DFT results

RPBE run on BeAl2SiO6 [Pna2_1], compare: mixture finished: volume V from the Hammer–Hansen–Nørskov functional (RPBE) = 8.51 A^3/atom, RPBE formation energy = -2.623 eV per atom
DFT-HSE06 run on LuYO2(O2) [P21/m] finished: calculated energy gap = 5.8 eV
DFT-r2SCAN run on W3Ni2Ir3 [Amm2] finished: ΔHf = -0.2 eV per atom
DFT-r2SCAN run on Ta3Be2Si [Cmcm] finished: cell volume per atom = 14 A^3/atom
r²SCAN+rVV10 run on Ga4Al5Sb9 [P3m1] finished: ΔHf = -0.2 eV per atom
r²SCAN+rVV10 run on Pt2BiSb [Pbcm] finished: bulk modulus K = 134 GPa
DFT-r2SCAN run on Sr3AlHO4 [I4/mcm] finished: ΔHf = -2.8 eV per atom
DFT-r2SCAN run on Ca3Y2GeS4(30-1) surface [C2/m] finished: ionization energy = 3.1 eV
DFT-r2SCAN run on Hf2TaOs4In [P4/mmm], single copper impurity atom finished: copper heat of solution = 1.12 eV, enthalpy of solution of Cu at saturation = 1.17 eV, change in crystal volume on incorporating a single copper impurity = -0.6 Å^3, enthalpy of solution at saturation relative to that from the pure element = 0.05 eV
a hybrid's calculation of manganese's light (HSE06 ΔSCF on r²SCAN+U's structure, scaled to measurement) run on CaTa2O6 [Pnma], ion: Mn2+ finished: Mn²⁺ photoluminescence (PL) energy = 2.32 eV
DFT-r2SCAN run on tetragonal zircon bismuth orthovanadate [I4_1/amd] finished: cell volume per atom = 14 A^3/atom; vs observed: volume = 14.63 Å³/atom (diffraction)
HSE06+D3 run on Ca3Cd7(OH)10Cl10 [P3m1] finished: total magnetic moment per atom = 0.0 μB per atom
DFT-r2SCAN run on Rb2TiO3 (rubidium metatitanate) [P-1] finished: calculated energy gap = 4.0 eV
DFT-r2SCAN run on Sc4InN3 [P6_3/mmc] finished: total magnetic moment per atom = 0.0 μB per atom
DFT-HSE06 run on SnRuTe [P2_1/c] finished: calculated Eg^dir = 0.74 eV
DFT-r2SCAN run on Nb2Co3Al(0001) surface [P6_3/mmc] finished: surface energy per unit area = 2.4 J/m2
r²SCAN+rVV10 run on SeO2 (selenium(IV) oxide) [Pna2_1] finished: self-trapping energy of the hole polaron = 0.39 eV, depth of the hole polaron level = 1.22 eV
DFT-r2SCAN run on Nb10ZnAl4(10-1) surface [P2/m] finished: surface energy per unit area = 2.3 J/m2
DFT-r2SCAN run on NaGaGeO4 [I-4] finished: cell volume per atom = 14 A^3/atom
r²SCAN+rVV10 run on KBaPdTaO6 [Pnnm] finished: ΔHf = -2.4 eV per atom
DFT-HSE06 run on MgSiP2 (magnesium silicon phosphide) [P4_12_12] finished: calculated energy gap = 2.1 eV; vs observed: MgSiP2 (chalcopyrite, I-42d): band gap = 2.34 eV (UV-vis-NIR transmittance)
DFT-HSE06 run on Ra3SnO [P6_3/mmc] finished: ΔHf = -1.3 eV per atom
DFT-r2SCAN run on MgZrN2 [I4_1/amd] finished: mass density = 5.22 g/cc, formation energy with respect to competing phases = -111 meV per atom, atomisation energy per atom = 5.85 eV per atom
DFT-r2SCAN run on BaLa47Ni15C [Cm] finished: cell volume per atom = 31 A^3/atom
DFT-r2SCAN run on Hf3TaNi4InSn3 [P-42m] finished: bulk modulus K = 143 GPa
DFT-r2SCAN run on B-tantalum(V) oxide(111) surface finished: ionization energy = 7.6 eV
DFT-r2SCAN run on Ba3Sr9Bi4Br12 [Pmmm] finished: ΔHf = -2.0 eV per atom
DFT-r2SCAN run on Cu2SeS [P-4m2] finished: total magnetic moment per atom = 0.0 μB per atom
a learned potential, on a structure that the potential relaxed and DFT didn't run on Y3IrN [Cmcm] finished: equilibrium volume V0 from ML force field relaxation only (no DFT relaxation) = 20.02 A^3/atom, formation energy from a machine-learning potential on its own relaxed structure without DFT relaxation = -1.082 eV per atom, MLIP energy above competing phases (MLIP-relaxed structure, no DFT relaxation) = 121 meV per atom
DFT-r2SCAN run on Mg2CuIn8 [P4/mmm] finished: ΔHf = 0.0 eV per atom
r²SCAN+U run on Ni4In2RhSbO12 [R3] finished: bulk modulus K = 176 GPa
r²SCAN+rVV10 run on YCdAsSe [P3m1] finished: bulk modulus K = 65 GPa